Simulation summary

Within r²SCAN, TcMn2P2 (#137) is found to have a max. atomic moment of 2.76 μB, a magnetisation μ0M of 0.94 T, an abs((N_↑ − N_↓)/(N_↑ + N_↓)) at EF of 33 % and a magnetic energy difference ΔE = E_other − EFM (lowest-energy other order) of 10 meV per magnetic atom.
Cs2NiAlO4 (#82) was studied in r²SCAN+U, where its max. atomic moment equals 1.98 μB, its magnetisation μ0M equals 0.00 T and its magnetic energy difference ΔE = E_other − EFM (lowest-energy other order) equals -6 meV per magnetic atom.
gadolinium borate (#57) was studied in GGA-PBE, where its max. atomic moment equals 6.79 μB, its magnetisation μ0M equals 0.00 T and its magnetic energy difference ΔE = E_other − EFM (lowest-energy other order) equals -2 meV per magnetic atom. When GdBO3 (C2/c) is measured, the saturation moment per atom is 1.32 μB (powder, 2 K, magnetisation saturated in 9 T).
Within r²SCAN+U, CaLa2FeO6 (#12) is found to have a max. atomic moment of 3.31 μB, a magnetisation μ0M of 0.00 T and a magnetic energy difference ΔE = E_other − EFM (lowest-energy other order) of -5 meV per magnetic atom.
CeCrOsO6 (#149) was studied in r²SCAN+U, where its max. atomic moment equals 2.36 μB, its magnetisation μ0M equals 0.00 T and its magnetic energy difference ΔE = E_other − EFM (lowest-energy other order) equals -37 meV per magnetic atom.
PbFeU6O16 (#44) was studied in r²SCAN+U+rVV10 (remark: the magnetic order is undecided), where its max. atomic moment equals 3.52 μB, its magnetisation μ0M equals 0.45 T, its abs((N_↑ − N_↓)/(N_↑ + N_↓)) at EF equals 100 % and its magnetic energy difference ΔE = E_other − EFM (lowest-energy other order) equals 0.0 meV per magnetic atom.
BaFeO2F (P63/mmc) was studied in r²SCAN+rVV10 (remark: the magnetic order is undecided), where its max. atomic moment equals 3.77 μB, its magnetisation μ0M equals 0.29 T and its magnetic energy difference ΔE = E_other − EFM (lowest-energy other order) equals -335 meV per magnetic atom. As measured, it has an ordered moment of 3.32 μB (6H hexagonal perovskite, for Fe, 300 K, neutron powder diffraction).
Cs2AgNiF6 (Cmcm) was studied in r²SCAN+U, where its max. atomic moment equals 1.66 μB, its magnetisation μ0M equals 0.00 T and its magnetic energy difference ΔE = E_other − EFM (lowest-energy other order) equals -100 meV per magnetic atom.